Calculated properties

SZO (SrZrO3) (space group Pnma) by DFT (r2SCAN) => cell parameter a 5.839 Å, lattice constant b 8.209 Å, c 5.794 Å [measured: a = 5.811, b = 8.196, c = 5.791 Å (diffraction, on the paper's own axes)]